Simulation summary

When FeCrIrO6 in P-31c is calculated with r2SCAN+U, the calculated band gap is 0.00 eV.
We ran r2SCAN+rVV10 on C26H32N4O8Zn in P-1, triclinic and found that its energy above hull is 139 meV/atom, its cohesive energy is 4.83 eV/atom and its density is 1.61 g/cm³.
When Ba5(BO3)3Br in C2221 is calculated with r2SCAN meta-GGA, the electrons per atom (filled shells, Ba 5p) is 5.9, the band centre from the valence band top (filled shells, Ba 5p) is -10.88 eV, the electrons per atom (filled shells, B 2p) is 1.1, the band centre from the valence band top (filled shells, B 2p) is -3.78 eV, the electrons per atom (filled shells, O 2p) is 5.2 and the band centre from the valence band top (filled shells, O 2p) is -2.24 eV.
We ran r2SCAN meta-GGA on CoMoP in P-62m, hexagonal and found that its quadrupole coupling size (Co) is 10.3 MHz and its highest NQR line (Co) is 2.19 MHz.
We ran HSE06 hybrid DFT on Cu2Zn(PO4)(OH)3·2H2O in P2_1/c, monoclinic and found that its calculated band gap is 4.21 eV.
We ran r2SCAN+rVV10 shifted to the HSE06 gap on C12H14CoF2N2O8 in C2/m, monoclinic and found that its onset of direct absorption at 1 per μm is 4.20 eV, its calculated onset above band gap is 0.41 eV, its onset of direct absorption at 10 per μm is 4.25 eV, its direct absorption at 589 nm is 0.00 per μm and its efficiency of an ideal solar cell 0.5 μm thick by direct absorption is 0.0 %.
We ran r2SCAN meta-GGA on quadruple perovskite Cu3NaO12Ru4 and found that its Curie temperature is 300 K, its mean field temperature is 484 K, its Curie Weiss temperature is 118 K and its magnon bandwidth is 433 meV.
When Mn2Te4Ti in C2/m, monoclinic is calculated with r2SCAN meta-GGA, the states at Fermi level with spin-orbit coupling is 0.35 per eV per atom.
When Ba2Zn5In3 in P-4m2 is calculated with r2SCAN meta-GGA, the volume is 24.8 Å³ per atom.
When Ru3Ti2Y in P4/mmm, tetragonal is calculated with r2SCAN meta-GGA, the nearest neighbours (Ti–Ru) is 2.63 Å and the nearest neighbours (Y–Ru) is 2.93 Å.
When CaCu2F8Pb in I-4, tetragonal is calculated with r2SCAN meta-GGA, the sizes of spin moments (with spin-orbit coupling, Cu) is 0.76 μB.
When SnTi5 in Cmmm, orthorhombic is calculated with r2SCAN meta-GGA, the hydrostatic bulk modulus is 110 GPa.
We ran r2SCAN meta-GGA on AuS5Y6 in C2/m, monoclinic and found that its mean Bader charge (Y) is 1.76 e, its mean Bader charge (Au) is -2.28 e and its mean Bader charge (S) is -1.66 e.
When Ag4S8SnY3 in R-3m, rhombohedral is calculated with r2SCAN meta-GGA, the states at the Fermi level is 0.092 per eV per atom.
When rhombohedral AlNdO3 is calculated with r2SCAN meta-GGA, the hole mass (in the ab plane) is 2.0 m_e and the hole mass (along c) is 1.7 m_e.
We ran r2SCAN meta-GGA on IrMoTaZr in F-43m, cubic and found that its unscreened plasma energy of free electrons is 3.38 eV, its lowest plasmon is 14.49 eV, its sunlight absorbed by an opaque piece is 41 %, its daylight through a 10 nm film is 14 % and its mean interband ε2 from 800 to 2500 nm is 35.
When Ba2GaInN in P2_1/m, monoclinic is calculated with r2SCAN+rVV10, the states at the Fermi level per eV per atom of its element (Ba 5d) is 0.29, the states at the Fermi level per eV per atom of its element (In 5s) is 0.017, the states at the Fermi level per eV per atom of its element (In 5p) is 0.78, the states at the Fermi level per eV per atom of its element (Ga 4s) is 0.014, the states at the Fermi level per eV per atom of its element (Ga 4p) is 0.32 and the states at the Fermi level per eV per atom of its element (N 2p) is 0.12.
When Pd5Pt6Sb in Immm, orthorhombic is calculated with r2SCAN meta-GGA, the states at Fermi level with spin-orbit coupling is 1.15 per eV per atom.
We ran r2SCAN meta-GGA on AuInZr in F-43m, cubic and found that its mean electron effective mass is 0.41 electron masses.
When GeNa2O6Te in P-31c, trigonal is calculated with r2SCAN shifted to the HSE06 gap, the onset of direct absorption at 1 per μm is 5.28 eV, the calculated onset above band gap is 0.42 eV, the onset of direct absorption at 10 per μm is 5.64 eV, the direct absorption at 589 nm is 0.00 per μm and the efficiency of an ideal solar cell 0.5 μm thick by direct absorption is 0.0 %.
We ran r2SCAN+rVV10 shifted to the HSE06 gap on Bi4MgTe7 in P-3m1, trigonal and found that its refractive index at long wavelengths is 4.48, its electronic permittivity is 20.1, its refractive index at 589 nm is 6.47, its birefringence at long wavelengths is 0.141, its birefringence at 589 nm is 0.170 and its onset of direct absorption at 1 per μm is 1.25 eV.
When Ag2AlS4Sr in I222, orthorhombic is calculated with r2SCAN meta-GGA, the volume is 21.7 Å³ per atom.
We ran r2SCAN meta-GGA on CoNi2Pt in Pmm2, orthorhombic and found that its states at the Fermi level is 1.04 per eV per atom.
When AgF5KRb2 in C2/m, monoclinic is calculated with r2SCAN shifted to the HSE06 gap, the refractive index at long wavelengths is 1.83, the electronic permittivity is 3.36, the refractive index at 589 nm is 2.28, the birefringence at long wavelengths is 0.850, the birefringence at 589 nm is 1.773 and the onset of direct absorption at 1 per μm is 2.54 eV.
We ran HSE06 hybrid DFT on ZnMnGa4Se8 in P-4 and found that its calculated least direct gap is 2.62 eV.
We ran r2SCAN shifted to the HSE06 gap on Ge2HfO6 in C2/c, monoclinic and found that its refractive index at 589 nm (along c) is 1.74, its refractive index at 589 nm (along b) is 1.76 and its refractive index at 589 nm (perpendicular to the bc plane) is 1.80.
We ran r2SCAN meta-GGA on AlAs2Ni7Sn2 in I4/mmm, tetragonal and found that its absorption of a small sphere in water (400 to 700 nm) is 16 μm²/μm³ and its absorption of a small sphere in water (700 to 1350 nm) is 3.8 μm²/μm³.
We ran r2SCAN+U+rVV10 shifted to the HSE06 gap on MnC2O4·2H2O in C2/c and found that its refractive index at long wavelengths is 1.62, its electronic permittivity is 2.61, its refractive index at 589 nm is 1.63, its birefringence at long wavelengths is 0.261, its birefringence at 589 nm is 0.277 and its Abbe number is 44.
When C3H8INO2 in P2_1/c, monoclinic is calculated with r2SCAN+rVV10, the volume is 11.4 Å³ per atom. When it is measured, the volume is 11.74 Å³/atom (100 K, diffraction).
When Co2F11Li6O in P1, triclinic is calculated with r2SCAN+U, the energy above hull is 90 meV/atom and the density is 3.19 g/cm³.
We ran r2SCAN meta-GGA on Zr4SbAsP2 in P-6m2 and found that its plasma frequency is 2.52 eV, its rms Fermi velocity is 4.48 ×10⁵ m/s, its resistivity times mean free path is 37.7 ×10⁻¹⁶ Ω m², its lowest plasma frequency is 1.83 eV, its highest plasma frequency is 2.80 eV and its resistivity times mean free path along best axis is 31.2 ×10⁻¹⁶ Ω m².
When AuLi2Sb in F-43m, cubic is calculated with r2SCAN meta-GGA, the wavelength (dip in reflectance) is 490 nm and the reflectance (dip in reflectance) is 41 %.